{"compound": "WMoN2", "space_group": "P-3m1", "method": "r2SCAN", "V/N [Å3/atom]": 10.0}
{"compound": "ordered Al0.125In0.125Ga0.75As", "space_group": "I-42m", "method": "PET-MAD-S 1.6 (machine-learned potential)", "V/N [Å3/atom]": 23.5}
{"compound": "MgP2O6 (magnesium metaphosphate)", "space_group": "C2/m", "method": "r2SCAN", "V/N [Å3/atom]": 11.2}
{"compound": "WMoO4", "space_group": "Cm", "method": "CHGNet 0.3.0+D3(BJ) (machine-learned potential)", "V/N [Å3/atom]": 12.5}
{"compound": "Na2AgCuI4", "space_group": "P-42m", "method": "PBE+D3", "V/N [Å3/atom]": 36.6}
{"compound": "B33 HfNi", "method": "PBE", "V/N [Å3/atom]": 16.3}
{"compound": "stishovite (silica)", "method": "r2SCAN", "V/N [Å3/atom]": 7.8, "experimental value": "volume = 7.77 Å³/atom (diffraction)"}
{"compound": "Si2GeC", "space_group": "P-4m2", "method": "rSCAN", "V/N [Å3/atom]": 15.1}
{"compound": "sulvanite Cu3VS4", "space_group": "P-43m", "method": "PET-OMAD-S (machine-learned potential)", "V/N [Å3/atom]": 18.8, "experimental value": "volume = 19.59 Å³/atom (diffraction)"}
{"compound": "PdNiGeSi", "space_group": "Pmn21", "method": "PET-OMat-S (machine-learned potential)", "V/N [Å3/atom]": 14.4}
{"compound": "Fe8Co4Ni3Pd", "space_group": "Pmm2", "method": "EAM (force field)", "V/N [Å3/atom]": 11.7}
{"compound": "MoN (molybdenum mononitride)", "space_group": "I4/mmm", "method": "LDA", "V/N [Å3/atom]": 11.2, "experimental value": "MoN (P63mc): volume = 10.01 Å³/atom (diffraction)"}
{"compound": "Mg2SnSiO6", "space_group": "R3", "method": "MACE-MPA-0 (machine-learned potential)", "V/N [Å3/atom]": 10.4}
{"compound": "FeCoPt", "space_group": "Imm2", "method": "PBEsol", "V/N [Å3/atom]": 12.4}
{"compound": "Ga3AlAs2PSb", "space_group": "Pm", "method": "GFN1-xTB (tight binding)", "V/N [Å3/atom]": 24.1}
{"compound": "CdHgTe2", "space_group": "P3m1", "method": "r2SCAN", "V/N [Å3/atom]": 35.4}
{"compound": "Lu3InAl4O12", "space_group": "R3", "method": "PBEsol", "V/N [Å3/atom]": 10.1}
{"compound": "Sn8Ge4PbSi3", "space_group": "P3m1", "method": "PET-OMAD-S (machine-learned potential)", "V/N [Å3/atom]": 28.9}
{"compound": "anti-CdCl2-type caesium oxide", "space_group": "R-3m", "method": "SevenNet-0+D3(BJ) (machine-learned potential)", "V/N [Å3/atom]": 35.0, "experimental value": "volume = 33.10 Å³/atom (diffraction)"}
{"compound": "D022 VNi3", "method": "PBE", "V/N [Å3/atom]": 11.2, "experimental value": "volume = 11.31 Å³/atom (diffraction)"}
{"compound": "FeTi2O4", "space_group": "Fd-3m", "method": "MACE-MPA-0 (machine-learned potential)", "V/N [Å3/atom]": 11.5}
{"compound": "Sn3SiGe4", "space_group": "P-43m", "method": "PW91", "V/N [Å3/atom]": 27.6}
{"compound": "HfPdSi", "space_group": "Pnma", "method": "SevenNet-l3i5+D3(BJ) (machine-learned potential)", "V/N [Å3/atom]": 15.8, "experimental value": "volume = 16.05 Å³/atom (diffraction)"}
{"compound": "Y2ScGaN4", "space_group": "Cm", "method": "r2SCAN", "V/N [Å3/atom]": 12.8}
{"compound": "Ti2TaGe3", "space_group": "P2/c", "method": "PBEsol", "V/N [Å3/atom]": 16.2}
{"compound": "Cs2SrPbF6", "space_group": "Fm-3m", "method": "PBEsol", "V/N [Å3/atom]": 21.7}
{"compound": "MgHgZnS3", "space_group": "P3m1", "method": "PET-MAD-S 1.6 (machine-learned potential)", "V/N [Å3/atom]": 22.7}
{"compound": "GaAlO3", "space_group": "R3c", "method": "PBE+D3(BJ)", "V/N [Å3/atom]": 9.3}
{"compound": "GaSb (gallium antimonide)", "method": "LDA", "V/N [Å3/atom]": 27.6}
{"compound": "HfSnS2Se2", "space_group": "Pm", "method": "PBE+D3(BJ)", "V/N [Å3/atom]": 23.9}
{"compound": "AlInPO5", "space_group": "P1", "method": "SevenNet-l3i5+D3(BJ) (machine-learned potential)", "V/N [Å3/atom]": 11.8}
{"compound": "zinc blende gallium bismuthide", "space_group": "F-43m", "method": "PET-OMat-S (machine-learned potential)", "V/N [Å3/atom]": 33.9}